Simulation summary

Na2Ag2TeSe (P4/nmm), 2 + 2 superlattice by GGA-PBEsol => Voigt–Reuss–Hill shear modulus 14.87 GPa, modulus of elasticity (Hill average) 39.22 GPa, second-order elastic constant C11 67.40 GPa, second-order elastic constant C12 13.17 GPa, second-order elastic constant C13 26.86 GPa, second-order elastic constant C33 55.95 GPa
Ti2NbVCr2N6 (P-3m1), 2 + 2 superlattice by PET-OMat-S (machine-learned potential) => Voigt–Reuss–Hill shear modulus 126.3 GPa, modulus of elasticity (Hill average) 325.6 GPa, second-order elastic constant C11 434.8 GPa, second-order elastic constant C12 161.4 GPa, second-order elastic constant C13 190.6 GPa, second-order elastic constant C33 364.9 GPa
NaLiMgGeO4 (C2/m), 2 + 2 superlattice by SevenNet-0 (machine-learned potential) => Voigt–Reuss–Hill shear modulus 60.02 GPa, modulus of elasticity (Hill average) 149.6 GPa
In4P2SbAs (P-4m2), 1 + 1 superlattice by GGA-PBEsol => Voigt–Reuss–Hill shear modulus 26.00 GPa, modulus of elasticity (Hill average) 67.57 GPa, second-order elastic constant C11 95.36 GPa, second-order elastic constant C12 29.29 GPa, second-order elastic constant C13 44.34 GPa, second-order elastic constant C33 79.50 GPa
Sn2SiGe (P2/c), 2 + 2 superlattice by PET-OMAD-S (machine-learned potential) => Voigt–Reuss–Hill shear modulus 18.94 GPa, modulus of elasticity (Hill average) 50.49 GPa, polycrystalline Poisson's ratio ν (Hill average) 0.333, H_V (empirical estimate) 2.861 GPa, longitudinal sound speed in the polycrystalline material 3.856 km s⁻¹, transverse sound velocity v_t of the polycrystalline aggregate 1.931 km s⁻¹
SrCaH4 (P4/nmm), 2 + 2 superlattice by PET-OMat-S+D3(BJ) (machine-learned potential) => Voigt–Reuss–Hill shear modulus 30.79 GPa, modulus of elasticity (Hill average) 73.66 GPa, polycrystalline Poisson's ratio ν (Hill average) 0.196, longitudinal sound speed in the polycrystalline material 5.703 km s⁻¹, transverse sound velocity v_t of the polycrystalline aggregate 3.506 km s⁻¹, θ_D from the mean sound velocity 471.8 K
TiWAl2Co2 (P-4m2), 2 + 2 superlattice by EAM (force field) => Voigt–Reuss–Hill shear modulus 51.78 GPa, modulus of elasticity (Hill average) 139.1 GPa
FeCoNi (Pmm2), 1 + 1 superlattice by PET-OMat-S (machine-learned potential) => Voigt–Reuss–Hill shear modulus 65.70 GPa, modulus of elasticity (Hill average) 167.7 GPa, polycrystalline Poisson's ratio ν (Hill average) 0.276, longitudinal sound speed in the polycrystalline material 4.947 km s⁻¹, transverse sound velocity v_t of the polycrystalline aggregate 2.751 km s⁻¹, θ_D from the mean sound velocity 409.4 K; vs experimental value: FeCoNi (alloy, Fm-3m): shear modulus = 65 GPa (isotropic average from single-crystal sound velocities), Young's modulus = 174 GPa (isotropic average from single-crystal sound velocities), Poisson's ratio = 0.34 (isotropic average from single-crystal sound velocities)
zinc-blende SiGe (F-43m), 1 + 1 superlattice by SevenNet-0 (machine-learned potential) => Voigt–Reuss–Hill shear modulus 31.46 GPa, modulus of elasticity (Hill average) 83.07 GPa
Pb4GeCSn2 (P-4m2), 1 + 1 superlattice by PET-OMAD-S (machine-learned potential) => Voigt–Reuss–Hill shear modulus 11.57 GPa, modulus of elasticity (Hill average) 31.82 GPa, second-order elastic constant C11 51.56 GPa, second-order elastic constant C12 37.57 GPa, second-order elastic constant C13 36.79 GPa, second-order elastic constant C33 55.47 GPa
PdPtTe2Se2 (P3m1), 1 + 1 superlattice by SevenNet-l3i5 (machine-learned potential) (remark: doubtful: it relaxed to a cell whose proportions differ from the given one's by over 8%) => Voigt–Reuss–Hill shear modulus 11.92 GPa, modulus of elasticity (Hill average) 31.73 GPa, second-order elastic constant C11 69.70 GPa, second-order elastic constant C12 31.11 GPa, second-order elastic constant C13 24.51 GPa, second-order elastic constant C33 26.35 GPa
Al4SbAsBi2 (P-4m2), 1 + 1 superlattice by MACE-MPA-0 (machine-learned potential) => Voigt–Reuss–Hill shear modulus 20.11 GPa, modulus of elasticity (Hill average) 53.28 GPa, second-order elastic constant C11 77.98 GPa, second-order elastic constant C12 28.77 GPa, second-order elastic constant C13 42.21 GPa, second-order elastic constant C33 73.85 GPa
InGaAlAs3 (Pc), 2 + 2 superlattice by PET-OMat-S (machine-learned potential) => Voigt–Reuss–Hill shear modulus 33.39 GPa, modulus of elasticity (Hill average) 83.81 GPa
La2MnCoGe2 (P-4m2) by SevenNet-l3i5 (machine-learned potential) => Voigt–Reuss–Hill shear modulus 17.91 GPa, modulus of elasticity (Hill average) 49.13 GPa, second-order elastic constant C11 103.1 GPa, second-order elastic constant C12 38.55 GPa, second-order elastic constant C13 49.99 GPa, second-order elastic constant C33 90.31 GPa
Co4AgAuZn2 (P2/m), 1 + 1 superlattice by PET-OMat-S (machine-learned potential) => Voigt–Reuss–Hill shear modulus 43.38 GPa, modulus of elasticity (Hill average) 117.7 GPa
Mg2SnGeO6 (Cm), 1 + 1 superlattice by SevenNet-l3i5 (machine-learned potential) => Voigt–Reuss–Hill shear modulus 46.52 GPa, modulus of elasticity (Hill average) 121.8 GPa, highest Γ-point phonon frequency of the simulation cell 760.2 cm⁻¹
HfZrTi2N2 (P2_1), 2 + 2 superlattice by PET-MAD-S 1.6 (machine-learned potential) => Voigt–Reuss–Hill shear modulus 111.5 GPa, modulus of elasticity (Hill average) 276.8 GPa
CsRbSe (P4/nmm), 1 + 1 superlattice by GGA-PBE => Voigt–Reuss–Hill shear modulus 5.82 GPa, modulus of elasticity (Hill average) 15.19 GPa, polycrystalline Poisson's ratio ν (Hill average) 0.304, longitudinal sound speed in the polycrystalline material 2.450 km s⁻¹, transverse sound velocity v_t of the polycrystalline aggregate 1.299 km s⁻¹, θ_D from the mean sound velocity 119.2 K
CoPt2Ni2 (R3m) by PET-OMat-S (machine-learned potential) => Voigt–Reuss–Hill shear modulus 94.80 GPa, modulus of elasticity (Hill average) 247.5 GPa, second-order elastic constant C11 371.6 GPa, second-order elastic constant C12 153.5 GPa, second-order elastic constant C13 125.4 GPa, second-order elastic constant C33 358.3 GPa
TiVCo4Sn2 (P4/nmm), 2 + 2 superlattice by PET-OMat-S (machine-learned potential) => Voigt–Reuss–Hill shear modulus 80.90 GPa, modulus of elasticity (Hill average) 208.5 GPa, polycrystalline Poisson's ratio ν (Hill average) 0.289, longitudinal sound speed in the polycrystalline material 5.635 km s⁻¹, transverse sound velocity v_t of the polycrystalline aggregate 3.072 km s⁻¹, θ_D from the mean sound velocity 424.8 K
CdHg2Zn3Se3S3 (Cm), 1 + 1 superlattice by Stillinger-Weber (force field) => Voigt–Reuss–Hill shear modulus 28.39 GPa, modulus of elasticity (Hill average) 74.85 GPa, highest Γ-point phonon frequency of the simulation cell 425.3 cm⁻¹, polycrystalline Poisson's ratio ν (Hill average) 0.318, longitudinal sound speed in the polycrystalline material 4.184 km s⁻¹, transverse sound velocity v_t of the polycrystalline aggregate 2.160 km s⁻¹
Al2AsP (R3m) by SevenNet-l3i5 (machine-learned potential) => Voigt–Reuss–Hill shear modulus 35.63 GPa, modulus of elasticity (Hill average) 92.68 GPa, second-order elastic constant C11 137.1 GPa, second-order elastic constant C12 56.75 GPa, second-order elastic constant C13 43.53 GPa, second-order elastic constant C33 136.1 GPa
CsSnBrI2 perovskite (P4/mmm) by PET-OMAD-S (machine-learned potential) => Voigt–Reuss–Hill shear modulus 7.50 GPa, modulus of elasticity (Hill average) 19.74 GPa, second-order elastic constant C11 44.09 GPa, second-order elastic constant C12 3.21 GPa, second-order elastic constant C13 5.14 GPa, second-order elastic constant C33 45.86 GPa
Ti4Ta2AlCrC4 (P-6m2), 1 + 1 superlattice by PET-OMat-S (machine-learned potential) => Voigt–Reuss–Hill shear modulus 114.2 GPa, modulus of elasticity (Hill average) 287.9 GPa, highest Γ-point phonon frequency of the simulation cell 672.1 cm⁻¹
CoPtNi2 (P2/m) by PET-OMat-S (machine-learned potential) => Voigt–Reuss–Hill shear modulus 100.8 GPa, modulus of elasticity (Hill average) 254.7 GPa
Janus SnSSe (P3m1) by r²SCAN+D3(BJ) => Voigt–Reuss–Hill shear modulus 21.15 GPa, modulus of elasticity (Hill average) 52.48 GPa, second-order elastic constant C11 122.1 GPa, second-order elastic constant C12 32.74 GPa, second-order elastic constant C13 11.48 GPa, second-order elastic constant C33 28.18 GPa
CoNiGe4 (P4/mmm) by PET-OMat-S (machine-learned potential) => Voigt–Reuss–Hill shear modulus 34.53 GPa, modulus of elasticity (Hill average) 94.87 GPa, second-order elastic constant C11 168.4 GPa, second-order elastic constant C12 109.3 GPa, second-order elastic constant C13 98.90 GPa, second-order elastic constant C33 177.3 GPa
La4BiSbO4 (P4/nmm), 2 + 2 superlattice by MACE-MPA-0 (machine-learned potential) => Voigt–Reuss–Hill shear modulus 30.09 GPa, modulus of elasticity (Hill average) 79.00 GPa, polycrystalline Poisson's ratio ν (Hill average) 0.313, longitudinal sound speed in the polycrystalline material 4.030 km s⁻¹, transverse sound velocity v_t of the polycrystalline aggregate 2.104 km s⁻¹, θ_D from the mean sound velocity 245.7 K
Mn6InGaC2 (Fm-3m), 1 + 1 superlattice by PET-OMat-S (machine-learned potential) => Voigt–Reuss–Hill shear modulus 67.30 GPa, modulus of elasticity (Hill average) 171.9 GPa, polycrystalline Poisson's ratio ν (Hill average) 0.278, longitudinal sound speed in the polycrystalline material 5.314 km s⁻¹, transverse sound velocity v_t of the polycrystalline aggregate 2.949 km s⁻¹, θ_D from the mean sound velocity 432.6 K
TaAsP (P2/m), 1 + 1 superlattice by PET-OMAD-S (machine-learned potential) => Voigt–Reuss–Hill shear modulus 91.19 GPa, modulus of elasticity (Hill average) 226.8 GPa
Th2N2BrCl (P4mm), 1 + 1 superlattice by PET-MAD-S 1.6 (machine-learned potential) => Voigt–Reuss–Hill shear modulus 40.36 GPa, modulus of elasticity (Hill average) 99.88 GPa, highest Γ-point phonon frequency of the simulation cell 578.1 cm⁻¹, polycrystalline Poisson's ratio ν (Hill average) 0.237, longitudinal sound speed in the polycrystalline material 3.790 km s⁻¹, transverse sound velocity v_t of the polycrystalline aggregate 2.224 km s⁻¹
Co2NiCu (P2/m) by EAM (force field) => Voigt–Reuss–Hill shear modulus 68.78 GPa, modulus of elasticity (Hill average) 181.5 GPa, polycrystalline Poisson's ratio ν (Hill average) 0.319, longitudinal sound speed in the polycrystalline material 5.402 km s⁻¹, transverse sound velocity v_t of the polycrystalline aggregate 2.784 km s⁻¹, θ_D from the mean sound velocity 414.4 K